DFT results

r²SCAN+rVV10 run on Ga₄SnTeSe₃ [Pnma] finished: average volume per atom = 26.4 A^3/atom
DFT-r2SCAN run on Sm4O4S3 [Amm2] finished: maximum electromechanical coupling coefficient k_t² = 0.5 %, d_33,max = 7.3 pC/N, e_33,max = 0.32 C/m2, maximum effective transverse piezoelectric coefficient e31,f = 0.57 C/m2, piezoelectric voltage coefficient g_33 along the direction of its maximum = 50.2 mV m/N, highest thin-film figure of merit for energy harvesting (e31,f²/ε) = 2.1 GPa
DFT-HSE06 run on elpasolite Cs2NaYF6 [Fm-3m] (remark: without LO-TO splitting) finished: ω_max(Γ) = 463 1/cm [experiment: highest zone-centre phonon 468 cm⁻¹]
DFT-r2SCAN run on Rb₃NbO₄ [Pmn2₁] finished: mass density = 3.52 g/cm^3, decomposition energy (negative if stable) = 19 meV per atom, E_coh = 4.85 eV atom⁻¹
r²SCAN+rVV10 run on Sr2SnSe3S [Ama2] finished: average volume per atom = 29.2 A^3/atom
DFT-PBEsol run on Au₃Cd [I4/mmm] finished: resistivity of a square wire of width 8 nm at 300 K = 14.7 μΩ·cm
DFT-r2SCAN run on KScCr₂O₈ [P3̄] (remark: without LO-TO splitting) finished: ω_max(Γ) = 1039 1/cm
r²SCAN+rVV10 run on SrHgI [P4/nmm] finished: lowest plasma energy E_p over electric-field directions = 0.68 eV, fraction of incident solar radiation absorbed by a flat surface = 58 %, plasmonic quality factor −ε_1/ε_2 at 633 nm = 0.00, power reflection coefficient at 633 nm = 32 %